Th3P4-type La3Se4; B3LYP; ΔE_f -2.21 eV atom⁻¹; vs experimental value: formation enthalpy -1340 kJ/mol (298 K)
LaAu [Pnma]; r2SCAN; ΔE_f -0.90 eV atom⁻¹